Computed values

When NaLaVO4 [#129] (-2.25% uniaxial strain along [001]) is calculated with PBEsol+SOC (remark: not the ground state), the magnetization M is 0.11 Bohr magnetons per atom.
When TiMnTe4 [#164] is calculated with DFT (LDA), the magnetization M is 0.38 Bohr magnetons per atom.
When Mg4CoNiO6 [#12] is calculated with BEEF-vdW, the magnetization M is 0.42 Bohr magnetons per atom.
We ran r2SCAN+rVV10 on cubic perovskite SrFeO3 [#221] (+3% uniaxial strain along [001]) and found that its magnetization M is 0.79 Bohr magnetons per atom. As measured, unstrained SrFeO3 (Pm-3m) has a saturation moment per atom of 0.7 μB (in a saturating field, 4 K, pulsed-field magnetization along [111]).
We ran r2SCAN+SOC on rutile VO2 [#136] (+1.5% biaxial strain in the (110) plane) and found that its magnetization M is 0.33 Bohr magnetons per atom.
We ran rev-vdW-DF2 on Ni2Cu3 [#166] and found that its magnetization M is 0.06 Bohr magnetons per atom.
We ran WC on Ti3Co2Cu [#164] and found that its magnetization M is 0.16 Bohr magnetons per atom.
We ran DFT-PBEsol on Ti2FeIr2PdAl2 [#115] (-1% biaxial strain in the (001) plane) and found that its magnetization M is 0.07 Bohr magnetons per atom.
When Mo2NiGa [#216] (on the lattice of Fe2NiGa) is calculated with r2SCAN+rVV10, the magnetization M is 0.23 Bohr magnetons per atom.
We ran hybrid DFT (HSE06) on Cu2CoSiSe2Te2 [#5] (remark: not the ground state) and found that its magnetization M is 0.38 Bohr magnetons per atom.
When TiVS3Se [#8] is calculated with DFT (r2SCAN), the magnetization M is 0.18 Bohr magnetons per atom.
When CoIrAg [#107] (on the lattice of CoNiAg) is calculated with DFT (LDA), the magnetization M is 0.18 Bohr magnetons per atom.